DFT results

- Ag3Mn2FeO6 (space group P-3m1): r2SCAN max. atomic spin moment ms 4.150 μ_B
- Co4B3 (space group C2/c): SevenNet-0 (machine-learned potential) (remark: without LO-TO splitting) highest Γ-point phonon frequency 712 cm-1
- ZrScInC (space group P-6m2): r2SCAN mean density of states in a window of roughly ±0.2 eV centred on EF 0.546 states/eV per atom
- LiAgPtSn (space group F-43m): PBEsol mean density of states in a window of roughly ±0.2 eV centred on EF 0.312 states/eV per atom, mean carrier speed at the Fermi energy 10.38 10⁵ m/s, GH 19.71 GPa, Young's modulus E in the Hill approximation 55.95 GPa, second-order elastic constant C11 117.2 GPa, second-order elastic constant C12 114.6 GPa
- CoNiC4 (space group R-3m): PET-OMat-S (machine-learned potential) min. optical phonon freq. at Γ (imag. as negative) -74.08 cm-1
- ZrSnSe4 (space group P2/m): rev-vdW-DF2 V/N 25.9 Å^3/atom
- ordered Sn0.5Ge0.5Sb2Te4 (space group C2/m), (100)-plane biaxial strain: -1%: rev-vdW-DF2 distance from antimony to the furthest atom in its first coordination sphere 3.224 Å, strain component in the direction normal to (100) 1.124 %
- K5NaSe3 (space group P-62m): PBE+D3 theoretical band-gap energy 1.10 eV
- Mg7Al (space group P-6m2): vdW-DF-cx theoretical band-gap energy 0.00 eV
- MoReS2Se2, 2D sheet, uniaxially strained in-plane by +4.5%, normal to a shortest lattice vector, remaining dimensions unchanged: WC mean density of states in a window of roughly ±0.2 eV centred on EF 0.517 states/eV per atom
- Mg3GeO4 (space group Cm), (010)-plane biaxial strain: -1.5%: LDA theoretical minimum direct band gap 2.490 eV
- CsTl2FeF5 (space group P4/mbm): r2SCAN max. atomic spin moment ms 3.690 μ_B
- hexagonal VB2: PBE V/N 7.9 Å^3/atom; vs experimental value: volume = 7.82 Å³/atom (diffraction)
- Rb5AgTe3 (space group P-62m), under an applied pressure of 1 GPa: LDA V/N 40.2 Å^3/atom
- PbSnCl4, 2D sheet: HSE06@PBE electron affinity χ 4.10 eV
- ordered Si2.75Ge0.25N4 (space group P1), uniaxially strained by +2% along [001], zero transverse strain: r2SCAN mean nearest-neighbour distance 1.739 Å, shortest center-to-vertex distance in the N coordination polyhedron 1.721 Å, distance from nitrogen to the furthest atom in its first coordination sphere 1.847 Å
- Pb3HgVP4 (space group P-43m), under an applied pressure of 8 GPa: RPBE (remark: doubtful) mean density of states in a window of roughly ±0.2 eV centred on EF 0.485 states/eV per atom
- ordered Cd0.625Hg0.375S0.875Se0.125 (space group R3m): LDA V/N 24.8 Å^3/atom
- LiBSe2 (space group Cm), under an applied pressure of 5 GPa: PBEsol V/N 16.6 Å^3/atom
- ordered Cd0.75Mg0.25Se (space group Cmmm): PBEsol a-axis length 7.912 Å, length of lattice vector b 11.20 Å, lattice parameter c 3.959 Å, density ρ 6.413 g/cm^3, mean nearest-neighbour distance 2.784 Å
- YInGaN3 (space group C2/m), under an applied pressure of 6 GPa: HSE06@PBE theoretical minimum direct band gap 2.087 eV
- ordered W0.5Mo0.5Se1.5Te0.5 (space group P3m1), -1.5% axial strain in the [1-100] direction: PBE+D3(BJ) mean strain normal to the load axis 0.267 %
- Tb2Co21C6 (space group Fm-3m): PBE V/N 10.1 Å^3/atom
- SnGeHfSiO8 (space group Imm2): RPBE (remark: doubtful: it includes the strain energy of another functional's geometry) formation energy from the elements -2.03 eV per atom